Calculated properties

Rh2AlSi2 in P-3m1 by PBEsol → mean atomic volume 14.3 A^3/atom
CaZr2Ni2 in I4/mmm by PET-OMat-S (machine-learned potential) → frequency of the lowest Γ-point optical mode (negative values denote imaginary frequencies) 114.8 cm^-1
KAgO2 in Pmmm by N12 → formation enthalpy -0.58 eV atom⁻¹
Pd3O8 in R-3, on the lattice of Ni3O8 by PBEsol → density of states within about 0.4 eV of the Fermi energy 0.504 states/eV per atom
Rh5Cu in P4/mmm by r2SCAN → electron-phonon resistivity at 300 K 9.2 uOhm cm
Li3TaO4 in C2/m, +2% biaxial strain in the (001) plane, other dimensions held by DSH → calculated smallest direct gap 5.818 eV; vs experiment: unstrained Li3TaO4 (alloy, Fm-3m): smallest direct gap = 4.95 eV (diffuse reflectance)
Sc2GeTe in R-3m by revTPSS → formation enthalpy -1.12 eV atom⁻¹
Rb2PdF2Br2 in Pmm2 by r2SCAN → mean atomic volume 27.7 A^3/atom
Ti3C2Ge MAX phase, -0.8% biaxial strain in the (0001) plane by r²SCAN+SOC → density of states within about 0.4 eV of the Fermi energy 0.308 states/eV per atom, E_strain 2.140 meV atom⁻¹, mean in-plane stress (negative in compression) -3.461 GPa
Sb2CrO2Se3 in I4/mmm by r2SCAN → lattice constant a 3.713 Å, c-axis length 20.80 Å, D_calc 6.534 g/cc, average nearest-neighbor distance 2.385 Å
BaSi2 in P4332, +1.5% uniaxial strain along [001], other dimensions held by PBEsol (remark: without LO-TO splitting) → highest Γ-point phonon frequency 360 cm^-1; vs experiment: BaSi2 (orthorhombic, Pnma): highest zone-centre phonon = 486 cm⁻¹ (film, Raman microscopy)
InGaSb2Se2Te4 in Pm by SevenNet-l3i5 (machine-learned potential) (remark: doubtful: it includes the strain energy of another functional's geometry) → ΔE_mix vs. R3m InSbSeTe2 and R3m GaSbSeTe2 14.41 meV atom⁻¹
ScZn2Ge in P4/mmm by HSE06 → density of states within about 0.2 eV of the Fermi energy 0.223 states/eV per atom, average v_F 10.54 10⁵ m/s, modulus of rigidity (Hill average) 59.40 GPa, Hill-averaged Young's modulus 144.3 GPa, single-crystal elastic constant C11 168.2 GPa, single-crystal elastic constant C12 64.64 GPa
Mg2Cd4SeSTe4 in Cm by HSE06 → highest zone-center phonon frequency of the computed cell 266.6 cm^-1, ΔE_mix vs. P3m1 MgCd2STe2 and P3m1 MgCd2SeTe2 -0.737 meV atom⁻¹
ScNaTe2 in P-421m by HSE06 (remark: without LO-TO splitting) → highest Γ-point phonon frequency 267 cm^-1
MgZrRuAu in P4mm by rSCAN → mean atomic volume 17.5 A^3/atom
NiGe in P213 by r2SCAN (remark: doubtful: the average over energy may be far from the value at the Fermi level itself, and can even change the other way) → density of states within about 0.2 eV of the Fermi energy 0.387 states/eV per atom
MoPt2-type WPt2, +1% biaxial strain in the (001) plane by EAM (force field) → E_strain 2.321 meV atom⁻¹, mean in-plane stress (negative in compression) 2.281 GPa
Sr3MgO in Pm-3m by PBEsol → frequency of the lowest Γ-point optical mode (negative values denote imaginary frequencies) 88.81 cm^-1, electron-phonon coupling constant λ 0.256, electronic mean free path ℓ at room temperature 6.643 nm
Li2BaTiO4 in I-42m by r2SCAN → D_calc 4.110 g/cc, average nearest-neighbor distance 1.994 Å, lattice constant a 5.440 Å, c-axis length 7.185 Å, ⟨d⟩ from the Ti site to its 4 NNs 1.826 Å
NiPtAu8 in P4/m by HSE06 → incompressibility 162 GPa
NaIn2BiI6 in R3 by PET-MAD-S 1.6 (machine-learned potential) → modulus of rigidity (Hill average) 2.89 GPa, Hill-averaged Young's modulus 8.07 GPa, single-crystal elastic constant C11 17.33 GPa, single-crystal elastic constant C12 13.41 GPa, single-crystal elastic constant C13 10.48 GPa, single-crystal elastic constant C33 13.71 GPa
Ta2CTe2 in R-3m, on the lattice of Ta2CSe2 by HSE06+D3(BJ) → density of states within about 0.2 eV of the Fermi energy 0.138 states/eV per atom
chalcopyrite ZnSnAs2 in I-42d by PBEsol (remark: without LO-TO splitting) → highest Γ-point phonon frequency 239 cm^-1
Ti6Cd2Cu in Fmmm by r²SCAN+SOC → mean atomic volume 17.1 A^3/atom
Li2BaCaSbAs in C2/m by HSE06 → D_calc 4.179 g/cc, average nearest-neighbor distance 2.878 Å, lattice constant a 18.15 Å, lattice parameter b 4.682 Å, c-axis length 8.112 Å, conventional-cell β 116.5 °
Y3S2 in R-3m by HSE06 → single-crystal elastic constant C33 129.4 GPa, single-crystal elastic constant C44 51.85 GPa, VRH Poisson's ratio 0.249, longitudinal wave speed c_L in a polycrystal 5.494 km s⁻¹, polycrystalline shear wave velocity 3.176 km s⁻¹, Debye temperature Θ_D from the average sound velocity 363.5 K
Sc2RhPd in P4/mmm by HSE06 → frequency of the lowest Γ-point optical mode (negative values denote imaginary frequencies) 103.5 cm^-1
GaSeS in Pmna by revTPSS → conduction-band effective mass 0.53 mₑ
Zr3GeO8 in Pmmm by PBEsol → mean atomic volume 12.0 A^3/atom; vs experiment: Zr3GeO8 (I-42m): volume = 10.91 Å³/atom (diffraction)
Sc3Ti3Ru2Al4 in I4/mmm by vdW-DF → mean atomic volume 17.5 A^3/atom
CaBiAsO6 in P312 by r2SCAN (remark: without LO-TO splitting) → highest Γ-point phonon frequency 663 cm^-1